Computed values

Formula, Space group, System, Functional, Calculated widest gap near the Fermi level [eV], Calculated gap between filled and empty levels [eV], expt.
tetragonal LiZn2GaO4, No. 121, -, DFT (r2SCAN), 2.353, 2.353, -
monoclinic In4Ga3As7, No. 8, "indium-site lead (site 3 of 4), 1 out of 12", hybrid DFT (HSE06), 0.277, 0.000, -
monoclinic ordered CdS0.25Se0.625Te0.125, No. 8, "neutral vacancy on the selenium sublattice (site 5 of 5), cell size N_atoms = 32", HISS, 1.828, 1.828, -
cubic Cs2AgBiCl6, -, -, DFT (r2SCAN), 2.175, 2.175, "band gap = 2.77 eV (cubic double perovskite, powder, optical absorption)"